Simulation summary

1. GaAlN₂ (space group P3m1), B-on-Ga substitution, 1 in 9: PBE0@PBE calculated largest eigenvalue gap in the neighborhood of the Fermi level 4.731 eV, calculated E_gap (HOMO-LUMO) 4.731 eV
2. Ga₂AlPAs₂ (space group Imm2), neutral Al antisite on the Ga site, 30-atom cell: AM05 calculated largest eigenvalue gap in the neighborhood of the Fermi level 1.492 eV, calculated E_gap (HOMO-LUMO) 1.492 eV
3. Al₄PAsSb₂ (space group R3m), Si-on-P substitution, 1 in 4: DFT-LDA calculated largest eigenvalue gap in the neighborhood of the Fermi level 0.690 eV, calculated E_gap (HOMO-LUMO) 0.000 eV
4. GeSi3O8 (space group Cmmm), neutral O vacancy (site 1 of 3), 24-atom cell: PBE0@PBE calculated largest eigenvalue gap in the neighborhood of the Fermi level 5.628 eV, calculated E_gap (HOMO-LUMO) 5.628 eV
5. HZO (space group P2₁/m): revPBE calculated largest eigenvalue gap in the neighborhood of the Fermi level 4.308 eV, calculated E_gap (HOMO-LUMO) 4.308 eV
6. Cd2SnO4 (space group Pbam): PW91 calculated largest eigenvalue gap in the neighborhood of the Fermi level 0.501 eV, calculated E_gap (HOMO-LUMO) 0.501 eV
7. Mg₃CdZn₂O₆ (space group P3m1): HSE06+D3(BJ) calculated largest eigenvalue gap in the neighborhood of the Fermi level 2.470 eV, calculated E_gap (HOMO-LUMO) 2.470 eV
8. Rb₃KH₂F₂ (space group I4/mmm), neutral Rb vacancy (next to 4 F and 2 H), 32-atom cell: HSEsol calculated largest eigenvalue gap in the neighborhood of the Fermi level 4.314 eV, calculated E_gap (HOMO-LUMO) 0.000 eV, highest spin magnetic moment among all atomic sites 0.175 μB
9. Ga₂SeS, neutral S antisite on the Se site in a sheet, 32-atom cell: hybrid DFT (HSE06) calculated largest eigenvalue gap in the neighborhood of the Fermi level 3.193 eV, calculated E_gap (HOMO-LUMO) 3.193 eV
10. WMo₃Se₈ (space group P6̄m2): HSE06@PBE calculated largest eigenvalue gap in the neighborhood of the Fermi level 1.329 eV, calculated E_gap (HOMO-LUMO) 1.329 eV
11. InGaY₂N₄ (space group P4̄2m), neutral In antisite on the Ga site, 32-atom cell: PBE0@PBE calculated largest eigenvalue gap in the neighborhood of the Fermi level 2.266 eV, calculated E_gap (HOMO-LUMO) 2.266 eV
12. GaAl₅N₆ (space group P3m1): vdW-DF-C09 calculated largest eigenvalue gap in the neighborhood of the Fermi level 3.576 eV, calculated E_gap (HOMO-LUMO) 3.576 eV
13. Sn₂S₃Se (space group Imm2), As-on-Se substitution, 1 in 4: revPBE calculated largest eigenvalue gap in the neighborhood of the Fermi level 0.213 eV, calculated E_gap (HOMO-LUMO) 0.000 eV
14. Ba₂ZrSnO₆ (space group P4/mmm), neutral O vacancy (next to 2 Zr), 30-atom cell: DFT (PBE) (remark: doubtful: the moment doesn't fit the electron count, so bands are partly filled on this k-mesh) calculated largest eigenvalue gap in the neighborhood of the Fermi level 2.223 eV, calculated E_gap (HOMO-LUMO) 0.000 eV [lab value: undoped BaZr0.5Sn0.5O3 (alloy, Pm-3m): band gap = 4.2 eV (UV-vis diffuse reflectance at room temperature)]
15. Ba₃ZrSn₂O₉ (space group P4/mmm): DFT (PBE) calculated largest eigenvalue gap in the neighborhood of the Fermi level 1.404 eV, calculated E_gap (HOMO-LUMO) 1.404 eV
16. KSn₂AsBr₂ (space group P6̄m2): DFT (r2SCAN) calculated largest eigenvalue gap in the neighborhood of the Fermi level 0.202 eV, calculated E_gap (HOMO-LUMO) 0.000 eV
17. InGa₂P₂As (space group Cm): hybrid DFT (HSE06) calculated largest eigenvalue gap in the neighborhood of the Fermi level 1.727 eV, calculated E_gap (HOMO-LUMO) 1.727 eV
18. In₂GaAlN₄ (space group I4̄2m), neutral Ga antisite on the Al site, 32-atom cell: HSE06@PBE calculated largest eigenvalue gap in the neighborhood of the Fermi level 1.593 eV, calculated E_gap (HOMO-LUMO) 1.593 eV
19. Ge₉Si (space group Cm): hybrid DFT (HSE06) calculated largest eigenvalue gap in the neighborhood of the Fermi level 1.015 eV, calculated E_gap (HOMO-LUMO) 1.015 eV
20. Ruddlesden-Popper barium orthoplumbate: DFT-LDA calculated largest eigenvalue gap in the neighborhood of the Fermi level 1.472 eV, calculated E_gap (HOMO-LUMO) 1.472 eV [lab value: band gap = 1.7 eV (tetragonal, powder)]
21. InGaAl₂N₄ (space group P4̄2m): revPBE calculated largest eigenvalue gap in the neighborhood of the Fermi level 1.819 eV, calculated E_gap (HOMO-LUMO) 1.819 eV
22. rock-salt rubidium hydride, neutral interstitial H, 32-atom cell: HSE06@PBE calculated largest eigenvalue gap in the neighborhood of the Fermi level 2.563 eV, calculated E_gap (HOMO-LUMO) 0.996 eV, net spin magnetization integrated over the cell 1 μB, highest spin magnetic moment among all atomic sites 0.029 μB [lab value: undoped RbH (Fm-3m): band gap = 4.91 eV (powder, optical transmission)]
23. Sn₂GeSiO₈ (space group Cmm2), neutral O vacancy (site 2 of 4), 24-atom cell: HSE06@PBE calculated largest eigenvalue gap in the neighborhood of the Fermi level 3.080 eV, calculated E_gap (HOMO-LUMO) 3.080 eV
24. antimony pentoxide (space group C2/c), Ti-on-Sb substitution, 1 in 8: mBJ calculated largest eigenvalue gap in the neighborhood of the Fermi level 2.569 eV, calculated E_gap (HOMO-LUMO) 0.000 eV [lab value: Sb2O5 (phase not stated): band gap = 3.0 eV (anodic passive film on the metal)]
25. beta-silicon nitride: hybrid DFT (HSE06) calculated largest eigenvalue gap in the neighborhood of the Fermi level 5.788 eV, calculated E_gap (HOMO-LUMO) 5.788 eV [lab value: Si3N4 (amorphous): band gap = 5.0 eV (stoichiometric)]
26. α-sodium aluminate, under +1.2% of biaxial strain in the (0001) plane (on the ordered crystal's own axes): HSE06@PBE calculated largest eigenvalue gap in the neighborhood of the Fermi level 6.250 eV, calculated E_gap (HOMO-LUMO) 6.250 eV
27. WMo₃S₈ (space group Imm2), neutral interstitial S, 24-atom cell: HSE06@PBE calculated largest eigenvalue gap in the neighborhood of the Fermi level 0.994 eV, calculated E_gap (HOMO-LUMO) 0.994 eV
28. ScBi₂FeO₆ (space group R3), Zn-on-Bi substitution (site 1 of 2), 1 in 6: DFT (PBE) (remark: doubtful: the moment doesn't fit the electron count, so bands are partly filled on this k-mesh) calculated largest eigenvalue gap in the neighborhood of the Fermi level 0.216 eV, calculated E_gap (HOMO-LUMO) 0.000 eV
29. MgCdZnTe₃ (space group P3m1): DFT-LDA calculated largest eigenvalue gap in the neighborhood of the Fermi level 0.824 eV, calculated E_gap (HOMO-LUMO) 0.824 eV
30. Ca₂AsCl (space group P3m1), neutral Cl antisite on the As site, under +1.5% of biaxial strain in the (0001) plane (on the ordered crystal's own axes), 36-atom cell: HSEsol (remark: doubtful) calculated largest eigenvalue gap in the neighborhood of the Fermi level 1.655 eV, net spin magnetization integrated over the cell 0.000 μB
31. Al₃AsP₂ (space group P3m1), neutral Al antisite on the P site (site 1 of 2), 24-atom cell: DFT (r2SCAN) calculated largest eigenvalue gap in the neighborhood of the Fermi level 0.274 eV, calculated E_gap (HOMO-LUMO) 0.000 eV
32. W₅S₄Se₂Te₄ (space group Cm): hybrid DFT (HSE06) calculated largest eigenvalue gap in the neighborhood of the Fermi level 1.380 eV, calculated E_gap (HOMO-LUMO) 1.380 eV